AgCuAl2S4 (space group I-42m) | PET-OMat-S+D3(BJ) (machine-learned potential) | volume per atom 19 Å^3/atom
sphalerite (ZnS), under uniaxial strain of -2% in the [001] direction | Stillinger-Weber (force field) | volume per atom 20 Å^3/atom; vs lab value: unstrained ZnS (F-43m): volume 19.84 Å³/atom (diffraction)
Hg3ZnS3Se (space group P3m1) | DFT (PBEsol) | volume per atom 25 Å^3/atom
Mo2Si (space group I4/mcm) | PET-MAD-S 1.6 (machine-learned potential) | volume per atom 14 Å^3/atom
Ba4N2FBr (space group R-3m) | PBEsol0 | volume per atom 25 Å^3/atom
Au2In3Ag (space group P-4m2) | r2SCAN meta-GGA | volume per atom 23 Å^3/atom
CaSn2S3 (space group I4/mmm), +0.5% uniaxial strain along [100] | HSE06 hybrid DFT | volume per atom 24 Å^3/atom
LuSc3S4F4 (space group I4mm), ε_biax = +2.25% in the (110) plane | SevenNet-0+D3(BJ) (machine-learned potential) | volume per atom 14 Å^3/atom
MgZnSe2 (space group R-3m), ε_biax = -3.6% in the (10-10) plane | SevenNet-l3i5 (machine-learned potential) | volume per atom 20 Å^3/atom
IrAgSn4 (space group P4/mmm) | r2SCAN meta-GGA | volume per atom 23 Å^3/atom
hcp Au (space group P6_3/mmc) | r2SCAN meta-GGA | volume per atom 18 Å^3/atom; vs lab value: volume 17.77 Å³/atom (diffraction)
Mg2Os2P (space group P4/mbm) | r2SCAN+SOC | volume per atom 16 Å^3/atom
Sc2AlGa (space group Amm2) | r2SCAN+D3(BJ)-ATM | volume per atom 20 Å^3/atom
AgInSn2 (space group P4/mmm) | r2SCAN meta-GGA | volume per atom 24 Å^3/atom
ReNi2 (space group Cmcm) | r2SCAN meta-GGA | volume per atom 12 Å^3/atom
LaCuS2 (space group P3m1) | PET-OMAD-S (machine-learned potential) | volume per atom 22 Å^3/atom; vs lab value: LaCuS2 (P21/c): volume 20.70 Å³/atom (diffraction)